First-principles data

Within revTPSS, SnGeO4 [I41/a] is found to have a volume per atom of 10.5 A^3/atom. Ge5Si [P3m1] was studied in DFT-PBE, where its volume per atom equals 23.4 A^3/atom. trigonal MgZn3O4 [P3m1] ((0001) plane strained biaxially by -0.5%) was studied in rigid-ion Morse (force field), where its volume per atom equals 11.7 A^3/atom. Within DFT (LDA), rhombohedral CoSnSb2 [R3m] is found to have a volume per atom of 26.6 A^3/atom. monoclinic In2Ga2N3As [Pm] was studied in GFN1-xTB (tight binding), where its volume per atom equals 17.0 A^3/atom. Mg5Cd3S8 [P-4] (-0.5% uniaxial strain along [100]) was studied in WC, where its volume per atom equals 23.7 A^3/atom. Within DFT-PBE, trigonal Ti3Ta3Al2C4 [P3m1] is found to have a volume per atom of 13.0 A^3/atom. tetragonal Cd2PbSe3 [I-4m2] was studied in PET-OMAD-S (machine-learned potential), where its volume per atom equals 31.4 A^3/atom. hexagonal SnC [P6_3mc] was studied in WC, where its volume per atom equals 16.4 A^3/atom. EuSnN2 [P3m1] was studied in DFT-PBE, where its volume per atom equals 18.4 A^3/atom. Within AM05, KMgSb [P4/nmm] is found to have a volume per atom of 31.9 A^3/atom. In experiments on it, the volume is 31.65 Å³/atom (diffraction). tetragonal K3TaO8 [I-42m] ((001) plane strained biaxially by -0.75%) was studied in DFT-PBEsol, where its volume per atom equals 14.8 A^3/atom. Hf2Ni2GeSi3 [Pm] was studied in DFT-PBE, where its volume per atom equals 16.4 A^3/atom. Within MACE-MPA-0 (machine-learned potential), rhombohedral Na2Hf3Cl8 [R3m] ((11-20) plane strained biaxially by +3%) is found to have a volume per atom of 24.7 A^3/atom. Within SevenNet-0 (machine-learned potential), monoclinic Sc7AlN8 [C2/m] (-1.2% strain applied along the [100] axis) is found to have a volume per atom of 11.0 A^3/atom. NiCuZn2 [Pmmm] (+2.4% biaxial strain in the (010) plane) was studied in PET-OMat-S (machine-learned potential), where its volume per atom equals 12.6 A^3/atom.